We ran r2SCAN+rVV10 on triclinic C12H14Cu3I3N4S (space group P-1) and found that its average volume per atom is 12.8 Å³ per atom. We ran r2SCAN+U on triclinic MnO24P6Sb3 (space group P1) and found that its average volume per atom is 13.0 Å³ per atom. When hexagonal As2CuSc2 (space group P63/mmc) is calculated with r2SCAN meta-GGA, the average volume per atom is 18.2 Å³ per atom. When orthorhombic IrMo2Pd (space group Pmm2) is calculated with r2SCAN meta-GGA, the average volume per atom is 14.8 Å³ per atom. When hexagonal Br9Cs3Mo2 (space group P63/mmc) is calculated with r2SCAN+U+rVV10, the average volume per atom is 33.5 Å³ per atom. Experimentally, Br9Cs3Mo2 (P63/mmc) has a volume of 33.06 Å³/atom (diffraction). We ran r2SCAN meta-GGA on rhombohedral In2Rh3Zr2 (space group R-3m) and found that its average volume per atom is 18.8 Å³ per atom. When RhPdZnIn (space group Pmmm) is calculated with r2SCAN meta-GGA, the average volume per atom is 15.3 Å³ per atom. We ran r2SCAN meta-GGA on monoclinic Cs2Cu2HfS4 (space group C2/m) and found that its average volume per atom is 23.3 Å³ per atom. We ran r2SCAN meta-GGA on rhombohedral Ag2Ba3Pd7 (space group R-3m) and found that its average volume per atom is 20.9 Å³ per atom. When C17H9ClN2O2 (space group P-1) is calculated with r2SCAN+rVV10, the average volume per atom is 10.4 Å³ per atom. We ran r2SCAN+U on orthorhombic Cl4FeLi2 (space group Cmmm) and found that its average volume per atom is 19.5 Å³ per atom. We ran r2SCAN meta-GGA on tetragonal AuHfZr (space group P4/mmm) and found that its average volume per atom is 20.7 Å³ per atom.